Compound, Symmetry, System, lab value, Method, Remark, Result
PdOF3, C2/m, -, -, MS1, -, DOS within ~0.2 eV of E_F 0.929 states/eV per atom
SrZn5, F-43m, -, -, hybrid DFT (HSE06), -, theoretical E_g 0.00 eV
Zr2V2B3, C2/m, -, -, PBEsol+DMFT, -, largest persistent d-electron local moment in the paramagnet 0.224 μ_B; highest instantaneous on-site magnetic moment of the d electrons 1.770 μ_B; quasiparticle mass renormalization 1.169
SrCuMnGe2, F222, "chemically ordered, F222", -, DFT (r2SCAN), not the ground state; doubtful, volume per atom 19.5 A^3/atom
WCrNi6, Pmm2, uniaxial strain ∥ [010]: +2%, -, vdW-DF2, -, DOS within ~0.4 eV of E_F 0.966 states/eV per atom; maximum site-projected spin moment 1.412 μ_B
Co3Ni, P4/mmm, -, -, DFT-PBEsol, -, lowest Γ-point phonon frequency excluding acoustic modes (imaginary reported as negative) 160.1 cm-1
Ba2SrO3, C2/m, C2 order, -, DFT (LDA), doubtful: it includes the strain energy of another functional's geometry, ΔE relative to the Immm configuration -1.334 meV per atom
Ni3AgInBi, P-6m2, -, -, DFT-PBEsol, -, lowest Γ-point phonon frequency excluding acoustic modes (imaginary reported as negative) -55.46 cm-1
calcium strontium orthosilicate, Cmcm, -, -, MACE-MPA-0 (machine-learned potential), -, VRH shear modulus G 87.44 GPa; Young's modulus (Voigt–Reuss–Hill average) 214.8 GPa; Voigt-Reuss-Hill Poisson ratio ν_VRH 0.228; polycrystalline longitudinal sound velocity 7.462 km s⁻¹; transverse elastic wave velocity in the polycrystal 4.429 km s⁻¹; θ_D^el 643.3 K
SrTiV2O8, P-3m1, +1.2% isotropic strain within the (11-20) plane, -, DFT (r2SCAN), -, theoretical E_g (direct) 2.622 eV
Ni2V2Se3S3, Pm, -, -, DFT (r2SCAN), -, formation energy from the elements -0.67 eV per atom
AcInOTe2, P4/nmm, -, -, DFT (r2SCAN), -, formation energy from the elements -1.81 eV per atom
silica, P6322, uniaxial strain ∥ [11-20]: -2.4%, -, HSE06+BSE, -, median optical transition energy 11.34 eV
orthorhombic-I hafnium oxide, Pbca, strained +4.5% in shear between [001] and [010], -, DFT-PBEsol, -, effective mass of electrons 1.18 m₀
W3GaC2, P63/mmc, -, -, mTASK, -, DOS within ~0.4 eV of E_F 0.547 states/eV per atom
Y4P3Bi, Cmmm, -, -, DFT (r2SCAN), -, D_calc 5.477 g/cm^3; average distance from each atom to its closest neighbor 2.870 Å; length of lattice vector a 8.298 Å; b lattice parameter 11.69 Å; unit-cell parameter c 4.109 Å; mean distance d_avg of the 6 nearest atoms from the P site 2.888 Å
ZrAu3, Pmmn, -, -, DFT (r2SCAN), -, DOS within ~0.2 eV of E_F 0.486 states/eV per atom; VRH shear modulus G 48.90 GPa; Young's modulus (Voigt–Reuss–Hill average) 133.0 GPa; Voigt-Reuss-Hill Poisson ratio ν_VRH 0.360; polycrystalline longitudinal sound velocity 3.798 km s⁻¹; transverse elastic wave velocity in the polycrystal 1.776 km s⁻¹
Zr2PdSi2, Immm, +2% uniaxial strain along [010], -, MS1, -, volume per atom 17.1 A^3/atom
Ba2Li6In, P-3m1, -1.5% uniaxial strain along [0001], -, DFT (LDA), "doubtful: the k-mesh, or the interpolation on it, may be too coarse", DOS within ~0.2 eV of E_F 0.677 states/eV per atom; strain-induced change in total energy 0.284 meV per atom; stress along the uniaxial loading direction (positive for tension) -0.169 GPa
VCrGaC, P63mc, -, -, DFT-PBEsol, -, volume per atom 11.2 A^3/atom
RbMg4Bi3, P4/mmm, -, -, SevenNet-l3i5 (machine-learned potential), without LO-TO splitting, highest-frequency Γ mode without LO–TO splitting 200 cm-1
Ti5CrMn6, Immm, -, -, DFT-PBEsol, -, volume per atom 12.3 A^3/atom
WMo2Se6, P-6m2, +1.5% isotropic strain within the (0001) plane, -, DFT (LDA), -, theoretical E_g (direct) 1.218 eV
Sr2YO3, P-3m1, "P-3m1 ordering, 17% unlike pairs", -, SevenNet-l3i5 (machine-learned potential), -, volume per atom 16.5 A^3/atom
Ba2Au6SiGe, P4mm, -, -, DFT (r2SCAN), -, volume per atom 23.2 A^3/atom
Ba6MgLi, I4/mmm, -, -, MS-B86bl, -, DOS within ~0.2 eV of E_F 1.386 states/eV per atom
LaAlO3, P21/m, -, LaAlO3 (Pm-3m): volume = 11.11 Å³/atom (diffraction), DFT-PBEsol, -, volume per atom 13.9 A^3/atom
CuAlSnSe4, I-4, -, -, hybrid DFT (HSE06), -, formation energy from the elements -0.63 eV per atom
La3B2C2As2, C2/m, -, -, MACE-MPA-0 (machine-learned potential), -, volume per atom 20.3 A^3/atom
CaPd3Ge, Imma, -, -, DFT-PBEsol, -, formation energy from the elements -0.59 eV per atom
Ni7Sn, P-6m2, -, -, AM05, doubtful: it includes the strain energy of another functional's geometry, formation energy from the elements -0.04 eV per atom
MnRu3Ga4, P4/mmm, -, -, DFT-PBEsol, -, theoretical E_g 0.00 eV